Compound	Symmetry	Method	Result	observed
MgBe<sub>3</sub>Se<sub>4</sub>	I-42m, tetragonal	r²SCANh	calculated energy band gap 3.68 eV	-
SrCaMn<sub>2</sub>O<sub>6</sub>	I-42m, tetragonal	r²SCAN+U	calculated lowest direct bandgap 1.08 eV	-
CoNi5Ga	Cm	r2SCAN meta-GGA	E<sub>f</sub> -0.11 eV per atom	-
KPrPdO<sub>3</sub>	C2/m, monoclinic	r2SCAN meta-GGA	volume per atom 15.8 Å^3/atom	volume = 15.59 Å³/atom (294 K, diffraction)
PbBiO<sub>2</sub>F	P-1, triclinic	r2SCAN meta-GGA	high-frequency dielectric constant ε<sub>∞</sub> (r2SCAN) 4.75	-
CsAuAsSe3	C2/m	HSE06 hybrid DFT	calculated energy band gap 1.25 eV	-
Mg4AlSbTe4	P3m1	r2SCAN meta-GGA	calculated energy band gap 1.81 eV	-
Cr<sub>2</sub>NiPt	I4/mmm, tetragonal	DFT (PBE)	volume per atom 12.9 Å^3/atom	-
Cs<sub>2</sub>CuAs	Cmcm, orthorhombic	HSE06 hybrid DFT	E<sub>f</sub> -0.38 eV per atom	-
CuMnF<sub>6</sub>	P-1, triclinic	r²SCAN+U	volume per atom 11.5 Å^3/atom	-
LiClO<sub>3</sub>	P1, triclinic	HSE06 hybrid DFT	calculated energy band gap 5.03 eV	-
VRuAs	Pnma, orthorhombic	DFT (PBE)	density 8.60 g/cm³; E<sub>compound</sub> − E<sub>competing</sub> phases 43 meV/atom; cohesive energy 5.35 eV per atom; density of states at the Fermi energy 0.67 per eV per atom	-
BiI3	P6322	DFT (PBE)	volume per atom 44.2 Å^3/atom	BiI3 (R-3): volume = 42.23 Å³/atom (diffraction)
Li<sub>2</sub>NbSe<sub>2</sub>Br	P-6m2, hexagonal	HSE06+D3	volume per atom 17.0 Å^3/atom	-
LiFe2P2	I4/mmm	DFT (PBE)	E<sub>f</sub> -0.63 eV per atom	-
Ag<sub>6</sub>Al<sub>2</sub>Si<sub>2</sub>O<sub>9</sub>	P-1, triclinic	r2SCAN meta-GGA	density 5.53 g/cm³; cohesive energy 4.96 eV per atom	-
Lu<sub>2</sub>SnBr<sub>8</sub>	P2, monoclinic	optB86b-vdW	density 5.05 g/cm³	-
RbNaMn2O4	Pmmn	r²SCAN+U+rVV10	highest magnetic moment on any atom 3.32 μB; volume magnetization μ<sub>0M</sub> 0.00 T; energy change from FM to the most stable non-FM ordering -62 meV per magnetic atom	-
NaCaYF<sub>6</sub>	P3, trigonal	r²SCAN+rVV10	total magnetic moment per atom 0.00 μB per atom	-
ε-NbN	P6<sub>3</sub>/mmc, hexagonal	DFT (PBE)	shear modulus of elasticity 206 GPa; Young's modulus 507 GPa	NbN (hexagonal epsilon-NbN, P63/mmc): shear modulus = 200.5 GPa (ceramic, 300 K, ultrasonic interferometry); NbN (hexagonal): Young's modulus = 480 GPa
CaLu<sub>2</sub>HfO<sub>6</sub>	Pmn2<sub>1</sub>, orthorhombic	r2SCAN meta-GGA	density 9.23 g/cm³; E<sub>compound</sub> − E<sub>competing</sub> phases 108 meV/atom; cohesive energy 7.06 eV per atom	-
Ba<sub>2</sub>HgAs<sub>2</sub>	Cmce, orthorhombic	r²SCAN with spin-orbit coupling	spin splitting at the top of the valence band with the r2SCAN meta-GGA 0.000 meV; r2SCAN-calculated Rashba SOC parameter α of the VB edge 0.00 eV Å; CBM spin splitting (r2SCAN) 0.000 meV; Rashba parameter at the conduction band minimum (r2SCAN) 0.00 eV Å; valley splitting at the valence band maximum (r2SCAN) 0.000 meV	-
KZrSe<sub>2</sub>	R-3m, rhombohedral	HSE06 hybrid DFT	calculated energy band gap 0.00 eV	-
ZrFe5	F-43m	r2SCAN meta-GGA	volume per atom 13.6 Å^3/atom	-
CaBe2GeSi	P4/nmm	DFT (PBE)	total magnetic moment per atom 0.00 μB per atom	-
Ca<sub>5</sub>Rh<sub>9</sub>Si<sub>4</sub>	R-3m, rhombohedral	r2SCAN meta-GGA	E<sub>f</sub> -0.83 eV per atom	-
NaTl2SbCl6	Fm-3m	HSEsol	volume per atom 29.0 Å^3/atom	-
As<sub>2</sub>TeSe<sub>2</sub>	C2/m, monoclinic	HSE06 hybrid DFT	calculated energy band gap 0.82 eV	As2TeSe2 (amorphous): optical gap = 1.0 eV (298 K, glass; edge at 15% transmission, 0.178 cm thick (absorption about 8 cm-1), optical transmission)
Sc<sub>3</sub>PS<sub>3</sub>	Pm-3m, cubic	r²SCAN+rVV10	total magnetic moment per atom 0.00 μB per atom	-
TiCoPdAl	F-43m, cubic	r²SCAN+rVV10	highest magnetic moment on any atom 1.59 μB; volume magnetization μ<sub>0M</sub> 0.00 T; magnitude of the spin polarization at the Fermi level 0.0 %; energy change from FM to the most stable non-FM ordering -25.9 meV per magnetic atom	-
Li<sub>3</sub>BaMg	Cm, monoclinic	r2SCAN meta-GGA	density 2.00 g/cm³; cohesive energy 1.71 eV per atom	-
BaSrMo<sub>2</sub>O<sub>6</sub>	P4/mmm, tetragonal	r2SCAN meta-GGA	highest magnetic moment on any atom 0.78 μB; volume magnetization μ<sub>0M</sub> 0.00 T; magnitude of the spin polarization at the Fermi level 0.0 %; energy change from FM to the most stable non-FM ordering -112 meV per magnetic atom	-